Computed values

La2GaAl2Sn (P-6m2) by PET-MAD-S 1.6 (machine-learned potential) -> Hill-averaged shear modulus G_H 35.91 GPa, Hill-averaged Young's modulus 91.74 GPa, elastic stiffness c11 126.5 GPa, elastic stiffness c12 49.80 GPa, elastic stiffness c13 49.66 GPa, elastic stiffness c33 81.54 GPa
Ga₂In₅P₅As₂ (Imm2) by DFT-PBEsol -> formation enthalpy -0.23 eV atom⁻¹
CoPtNi₂Si₄ (cobalt platinum nickel silicide) (I4mm), I4mm atomic arrangement with 20% mixed pairs by DFT (LDA) (remark: doubtful: it includes the strain energy of another functional's geometry) -> energy measured from that of the I4mm ordering with an unlike-pair fraction of 100% 2.945 meV atom⁻¹
ScZrNO2 (I212121) by hybrid DFT (HSE06) -> calculated E_gap 3.38 eV
In₄BP₅ (R3m) by DFT-PBEsol -> frequency of the lowest Γ-point optical mode (negative values denote imaginary frequencies) 38.81 1/cm
NbCr3Al2C2 (P3m1) by SevenNet-l3i5 (machine-learned potential) -> elastic stiffness c44 68.58 GPa, Hill-averaged Poisson ratio 0.328, polycrystalline longitudinal elastic wave velocity v_l 6.687 km s⁻¹, shear sound speed (polycrystalline) 3.384 km s⁻¹, Debye temperature from elastic constants 490.9 K
La₃CoO (lanthanum cobalt oxide) (Pm-3m) by DFT (r2SCAN) -> formation enthalpy -1.06 eV atom⁻¹
Zn₂Ba₂Se₃S (C2/m) by r²SCAN0 -> calculated E_gap 3.66 eV
InGa₆N₇ (indium gallium nitride) (R3m) by GFN1-xTB (tight binding) -> volume 13.4 A^3/atom
calcium hexafluorotitanate (Fm-3m), +1% (001) biaxial strain by r²SCANh -> calculated E_gap 6.48 eV
Ga₃InSb₂As₂ (R3m), external pressure of 8 GPa by WC -> volume 24.7 A^3/atom
Sc3CoPt2 (P4/mmm), at 4 GPa by DFT (r2SCAN) -> near-Fermi-level density of states (DOS, window half-width ≈ 0.2 eV) 0.385 states/eV per atom, electron spin polarization in an energy window around E_F 29.08 %
Cr₃Ni₂ intermetallic (P4/mmm) by BEEF-vdW (remark: doubtful) -> near-Fermi-level density of states (DOS, window half-width ≈ 0.2 eV) 1.230 states/eV per atom, electron spin polarization in an energy window around E_F 2.40 %, largest single-site spin moment (m_max) 2.320 Bohr magnetons
In8P3Sb5 (C222) by DFT-PBEsol -> volume 24.2 A^3/atom
MoCo₅ intermetallic (Cmmm) by PBEsol+DMFT -> largest paramagnetic-state d-shell local moment at long times 0.544 Bohr magnetons, instantaneous d-shell moment (maximum over sites) 1.778 Bohr magnetons, quasiparticle mass renormalization 1.807
C4H21NO6 (P21/m) by optB88-vdW -> volume 7.6 A^3/atom; vs experiment: volume = 8.27 Å³/atom (100 K, diffraction)
Fe₂PtGa₃ intermetallic (P4/mmm) by DFT-PBEsol -> near-Fermi-level density of states (DOS, window half-width ≈ 0.2 eV) 0.812 states/eV per atom, electron spin polarization in an energy window around E_F -8.95 %, largest single-site spin moment (m_max) 0.057 Bohr magnetons
HgLi₂SiSe₃Te (Cm) by rMS-RPBEl -> average electron effective mass 0.18 m_e
Pb4SnSe2Te3 (Imm2), +4.5% biaxial strain in the (010) plane by hybrid DFT (HSE06) -> d_max from Sn to its first coordination shell 3.383 Å, strain along the (010) plane normal -0.739 %
TiSHCl (R3m), -0.8% (0001) biaxial strain by DFT (LDA) -> average electron effective mass 1.11 m_e
layered LiCrO2 (R-3m), -0.8% uniaxial strain along [0001] by DFT-PBEsol (remark: not the ground state; without LO-TO splitting) -> maximum zone-center phonon frequency (no LO-TO splitting) 568 1/cm; vs experiment: unstrained LiCrO2 (R-3m): highest zone-centre phonon = 589 cm⁻¹ (powder, Raman scattering at ambient conditions)
MgCd₂Sn₂O₅ (magnesium cadmium tin oxide) (Cm), keeping the MgCd₂Zn₂O₅ lattice by hybrid DFT (HSE06) -> calculated E_gap 0.00 eV
Sr₃SiO (Pnma), +2.25% shear, axes [100] and [010] by r²SCANh -> calculated E_gap 0.98 eV; vs experiment: Sr3SiO (Pnma): optical gap = 0.84 eV (from a Tauc plot for a direct gap, at room temperature, by diffuse reflectance, on a pressed powder)
RbYbSe₂ (rubidium ytterbium selenide) (P6₃/mmc), keeping the KYbSe₂ lattice by ωB97X (remark: 4f levels left out) -> calculated E_gap 7.29 eV